| Formula | Space group | Case | Theory | Remark | Result | lab value |
|---|---|---|---|---|---|---|
| Co₄Fe₄NiPd | P4mm, #99 | - | SevenNet-l3i5 (machine-learned potential) | - | VRH shear modulus G 58.94 GPa; VRH-averaged elastic modulus E 161.2 GPa; elastic stiffness c11 230.0 GPa; elastic stiffness c12 176.5 GPa; elastic stiffness c13 193.4 GPa; elastic stiffness c33 252.7 GPa | - |
| BrClSc₂Te₂ | Cm, #8 | - | DFT (LDA) | - | hole effective mass mh* harmonically averaged over directions 0.706 m_e | - |
| BiIn₂Te | P4/mmm, #123 | in the In₂BiSe lattice | DFT-PBEsol | - | DOS within ~0.2 eV of EF 0.337 states/eV per atom; ⟨vF⟩ 10.27 10⁵ m/s | - |
| full-Heusler Fe₂MnSi | - | - | BEEF-vdW | - | elastic stiffness c44 171.9 GPa; largest on-site spin moment 2.544 μB; Poisson's ratio νH in the Hill approximation 0.366 | - |
| Pb2ScBiO6 | Fm-3m | on the lattice of Ba2ScBiO6 | HSE06+BSE | - | n at 589 nm including e–h interaction 2.603 | - |
| tetragonal rutile stannic oxide | - | +3% biaxial strain parallel to (100) | DFT-PBEsol | - | CBM effective mass 0.16 m_e | unstrained SnO2 (P42/mnm): electron mass 0.3 m_e (density-of-states) |
| SrTiO₃ (STO) | I4/m, #87 | -2% biaxial strain parallel to (001) | DFT-PBEsol | - | CBM effective mass 1.81 m_e | SrTiO3 (phase not stated): electron mass 5 m_e (1.4e+20 carriers per cm³, 0.3 to 4 K, density-of-states, all ellipsoids, n-type, electronic heat capacity) |
| C₂N₃Na | Pnma, #62 | in the AgC₂N₃ lattice | DFT-PBEsol | - | hole effective mass mh* harmonically averaged over directions 2.970 m_e | - |
| Cl₆RbV | C2/m, #12 | - | vdW-DF-C09 | - | calculated minimum direct band gap 0.674 eV | - |
| SrC₂ (strontium dicarbide) | P1̄, #2 | starting from P1̄ structure 2 | DFT-PBEsol | - | energy per atom referenced to form 1 in space group P1̄ -0.010 meV/atom | - |
| CrMn₈W₃ | P3m1, #156 | - | MACE-MPA-0 (machine-learned potential) | without LO-TO splitting | highest-frequency Γ mode without LO–TO splitting 290 cm⁻¹ | - |
| C₂Hf₃S₂Ti | P3̄m1, #164 | 5% unlike-species pairs, P3̄m1 ordering | PET-MAD-S 1.6 (machine-learned potential) | - | total-energy difference E − E(ordered P3m1) 3.250 meV/atom | - |
| In₂NbNi₁₂V | I4/mmm, #139 | - | PET-OMat-S (machine-learned potential) | - | ΔEf -0.19 eV per atom | - |
| Cu₂F₆Mn | C2/m, #12 | - | PBEsol+SOC | - | DOS within ~0.2 eV of EF 0.422 states/eV per atom; largest on-site spin moment 3.634 μB; largest orbital moment magnitude on any atom 0.072 μB | - |
| luzonite (AsCu₃S₄) | - | 1.5 GPa | DFT-r2SCAN | - | relative volume change -1.780 % | - |
| Mg₅SSe₅Zn | R3, #146 | - | B3LYP | - | calculated band gap 3.92 eV | - |
| NpC6 | P4/mmm | - | DFT-PBEsol | not the ground state | D_calc 8.207 g/cc; mean distance to the closest neighbouring atom 1.604 Å; a 4.380 Å; c 3.260 Å; average nearest-neighbor distance at the 5-coordinate C site 1.780 Å | - |
| C₃Ge₄Si | I4̄2m, #121 | - | DFT-HSE06 | - | calculated minimum direct band gap 1.068 eV | - |
| Cu₂La₂O₅ | Pbam, #55 | -1.6% biaxial strain parallel to (100) | DFT-r2SCAN | - | V/N 12.2 Å³ per atom | unstrained Cu2La2O5 (Pbam): volume 12.44 Å³/atom (10 K, diffraction) |
| CrF₂O | P4/mmm, #123 | - | DFT-r2SCAN | not the ground state | B0 150 GPa | - |
| BaGaMnPd | R3m, #160 | - | DFT (LDA) | - | V/N 22.4 Å³ per atom | - |
| Al₇As₆InP₂ | Pm, #6 | - | DFT-r2SCAN | - | V/N 22.9 Å³ per atom | - |
| Co₃NiSi₄Yb₂ | C222, #21 | - | PET-OMat-S (machine-learned potential) | - | V/N 14.3 Å³ per atom | - |
| Cu₈Ge | I4/mmm, #139 | - | BLYP | - | DOS within ~0.2 eV of EF 0.271 states/eV per atom | - |
| MoRu₃ | Pmm2, #25 | uniaxially strained by +2% along [010] | DFT-r2SCAN | - | a 2.737 Å; b-axis length 4.419 Å; c 4.693 Å; D_calc 11.68 g/cc; mean distance to the closest neighbouring atom 2.686 Å; shortest Ru–neighbor distance in the first coordination shell 2.679 Å | - |
| Mg₄O₇Zn₃ | R3̄m, #166 | 29% unlike-species pairs, R3̄m ordering | BLYP | - | ΔEf -2.30 eV per atom | - |
| Pb₄S₃Se₃Sn₂ | Cm, #8 | - | TM | doubtful: it includes the strain energy of another functional's geometry | ΔEf -0.53 eV per atom | - |
| Br₂Cl₂Cs₂F₂Ge | Fmmm, #69 | - | DFT-PBEsol | - | V/N 29.6 Å³ per atom | - |
| AlBaCu₂S₄ | I4̄2m, #121 | - | DFT-r2SCAN | - | D_calc 4.154 g/cc; mean distance to the closest neighbouring atom 2.393 Å; a 6.395 Å; c 8.205 Å; average nearest-neighbor distance at the 4-coordinate Al site 2.253 Å | - |
| KPH | P1 | -3% uniaxial strain along [100] | CAM-B3LYP | - | calculated band gap 5.34 eV | - |
| Cu2HgSiS2TeSe | P1 | -1.5% biaxial strain in the (001) plane | DFT-HSE06 | - | V/N 22.1 Å³ per atom | - |
| TaFe4Cd | F-43m | - | AM05 | - | calculated band gap 0.00 eV | - |